## Li2NbBiO6 [R-3]
PBE0@PBE results
computed E_gap: 3.69 eV

## ZrSn2N4 [Pm]
PET-OMat-S (machine-learned potential) results
lowest zone-centre optic mode frequency (negative when imaginary): -66.86 cm^-1

## CdZn3S3Se [Cm], +1.6% biaxial strain in the (001) plane
Stillinger-Weber (force field) results
cell volume per atom: 22.2 A^3/atom

## Sc2In3BN6 [Cm]
PET-OMat-S (machine-learned potential) results
formation energy per atom: -0.44 eV per atom

## GaF3 [R-3c]
PET-OMat-S+D3(BJ) (machine-learned potential) results
bulk modulus: 42 GPa
measured: bulk modulus 28 GPa (powder, angle-dispersive X-ray diffraction up to 10 GPa)

## KLiTe [P4/nmm], +3% biaxial strain in the (001) plane
DFT-LDA results
computed lowest direct band-gap energy E_dir: 2.544 eV

## BaSnO2S [P4/mmm], at 4 GPa
PBE+D3 results
remark: doubtful
DOS within ~0.2 eV of EF: 0.072 states/eV per atom

## LiC [P-6m2]
PBEsol+D3(BJ) results
DOS within ~0.2 eV of EF: 0.334 states/eV per atom

## HfZrNbN3 [P-3m1], +2% uniaxial strain along [11-20]
vdW-DF-cx results
DOS within ~0.4 eV of EF: 0.397 states/eV per atom

## PtCu3Al6 [Pm], -2% uniaxial strain along [001]
DFT-LDA results
DOS within ~0.2 eV of EF: 0.260 states/eV per atom

## Fe2Ni [P-3m1]
r²SCAN results
computed E_gap: 0.00 eV

## cubic CsCdCl3, +1% biaxial strain in the (001) plane
GGA-PBEsol results
cell volume per atom: 28.6 A^3/atom
measured: unstrained CsCdCl3 (Pm-3m): volume 28.12 Å³/atom (diffraction)

## Al6N2As3Sb [P3m1]
PET-MAD-S 1.6 (machine-learned potential) results
formation energy per atom: -0.43 eV per atom

## Cd3S2Te [P3m1]
HSE results
computed lowest direct band-gap energy E_dir: 0.569 eV

## AlCu [Pm-3m], at 6 GPa
r²SCAN results
cell volume per atom: 12.4 A^3/atom
measured: AlCu (C2/m) at ambient pressure: volume 14.03 Å³/atom (diffraction)

## Ni [Fm-3m]
GGA-PBE results
cell volume per atom: 10.9 A^3/atom
measured: volume 10.94 Å³/atom (293 K, diffraction)